tetragonal NaGe₅ in P4̄2₁m (ε = +2% along [110], all other strain components zero) was studied in r2SCAN+rVV10, where its electronic density of states near the Fermi level (within about 0.4 eV) equals 0.188 states/eV per atom.
CoNiB2 in Pmn21 was studied in DFT-PBE (remark: doubtful: it includes the strain energy of another functional's geometry), where its E_f equals -0.29 eV atom⁻¹.
Within DFT-PBEsol, trigonal AlGa₂In₃N₆ in P3m1 (+4.5% [112̄0]/[11̄00] shear strain) (remark: doubtful: the differences between the cells may be largely numerical noise or rounding) is found to have an effective mass of electrons of 0.08 mₑ.
Within rev-vdW-DF2, WVSe2Te2 in P-6m2 (spins alternating (10-10) planes) is found to have an electronic density of states near the Fermi level (within about 0.4 eV) of 0.536 states/eV per atom, a largest on-site spin moment of 0.327 μ_B and an energy relative to the solution obtained from ferromagnetic initial spins of 27.48 meV per V atom.
Within DFT-PBEsol, a two-dimensional crystal of MoWO₆ (in-plane strain: +1.6%, biaxial) (remark: doubtful) is found to have an ionization energy of 8.29 eV.
Pb2HfVO6 in P4mm was studied in DFT-r2SCAN, where its largest on-site spin moment equals 0.990 μ_B.
Within DFT-PBE, monoclinic HfO₂ in P2₁/c is found to have a theoretical direct band gap of 4.186 eV. Experiment gives it a smallest direct gap of 5.61 eV (monoclinic, powder, 300 K, diffuse reflectance).
Within mBJ, monoclinic Ta₃SbO₁₀ in Pm is found to have a theoretical direct band gap of 2.619 eV.